Measurements on LaGe (Cmcm) find a volume of 26.46 Å³/atom (diffraction). According to DFT (r2SCAN), orthorhombic lanthanum monogermanide (Cmcm) has a volume of 26.9 Å3/atom.
According to DFT (r2SCAN), cubic Ag1 Mo24 Si7 (Im-3) has a volume of 14.7 Å3/atom.